Simulation summary

* F1 La1 S1 (R-3m, No. 166): SevenNet-0 (machine-learned potential) mean atomic volume 23.3 Å³ per atom [lab value: F1 La1 S1 (P4/nmm): volume = 19.09 Å³/atom (diffraction)]
* Heusler TaNi2Al: EAM (force field) mean atomic volume 13.7 Å³ per atom
* Hg4 Mg2 S1 Se5 (Cm, No. 8): PBEsol mean atomic volume 27.3 Å³ per atom
* hafnium niobium carbide (Hf2NbC3) (P-3m1, No. 164): r2SCAN mean atomic volume 12.0 Å³ per atom
* BaPbLu4O8 (Amm2), +3% biaxial strain in the (001) plane: CHGNet 0.3.0 (machine-learned potential) mean atomic volume 15.4 Å³ per atom
* strontium tin sulfide (SrSnS3) (C2/m, No. 12): PBEsol mean atomic volume 23.7 Å³ per atom
* Ag1 Al1 S1 Se3 Zn2 (Cm, No. 8): PBEsol mean atomic volume 22.3 Å³ per atom
* Ir1 S1 Si1 (P21/c, No. 14): GAM mean atomic volume 16.3 Å³ per atom
* europium nickel silicide (EuNi2Si2) (I4/mmm, No. 139): PBEsol mean atomic volume 15.1 Å³ per atom
* K2TlGaSe6 (Cm): HSE06 mean atomic volume 30.7 Å³ per atom
* Mg2CdZn3Te6 (P3m1): r2SCAN mean atomic volume 25.3 Å³ per atom
* lithium zinc phosphide (LiZnP) (Cmc21, No. 36): r²SCAN+D3(BJ)-ATM mean atomic volume 14.7 Å³ per atom [lab value: LiZnP (F-43m): volume = 16.08 Å³/atom (diffraction)]